Calculated properties

formula, method, effective isotropic shear modulus μ [GPa], E_iso [GPa], isotropic Poisson ratio ν, elastic stiffness coefficient c11 [GPa], elastic stiffness coefficient c12 [GPa], elastic stiffness coefficient c13 [GPa], lab value
orthorhombic SbZn, revPBE+D3, 30.7, 78.5, 0.279, 98.3, 36.8, 37.6, "shear modulus = 32.2 GPa (at 300 K, from ultrasonic elastic constants), Young's modulus = 80.6 GPa (single crystal, 300 K, Hill average of ultrasonic elastic constants), Poisson's ratio = 0.253 (single crystal, 300 K, Hill average of ultrasonic elastic constants)"
B1 FLi, PBE0, 52.6, 128, 0.213, 124, 49.2, 49.2, "shear modulus = 51.5 GPa (isotropic-solid value), Young's modulus = 112 GPa, Poisson's ratio = 0.225, C11 = 111.2 GPa (single crystal, 300 K), C12 = 47.67 GPa (NaCl type, single crystal, 298 K)"